First-principles data

Task: estimate the MACE-MPA-0 (machine-learned potential) result for L10 VIr.
Answer: volume 13.8 Å^3/atom
Experiment gives it a volume of 13.79 Å³/atom (diffraction).